We ran GGA-PBE on WO3 [P-421m] (+0.75% biaxial strain in the (001) plane) and found that its a is 7.692 Å, its unit cell dimension c is 3.889 Å, its ρ is 6.692 g/cm^3, its average nearest-neighbor distance is 1.797 Å, its minimum first-shell distance around W is 1.786 Å and its maximum first-shell bond length around tungsten is 2.120 Å. Experiment gives unstrained WO3 (monoclinic, P21/c) a density of 7.2 g/cm³. When VTaC2 [P4/mmm] is calculated with GGA-PBEsol, the bulk modulus is 328 GPa. When a sheet of In6SSe5 is calculated with GGA-PBE (remark: doubtful), the EA is 4.53 eV. When CdK2O6Se2 [R-3m] (-0.5% biaxial strain in the (0001) plane) is calculated with HSE06@PBE, the calculated E_gap is 5.13 eV. Experiment gives unstrained CdK2O6Se2 (R-3m) a band gap of 4.77 eV (powder, UV-vis diffuse reflectance).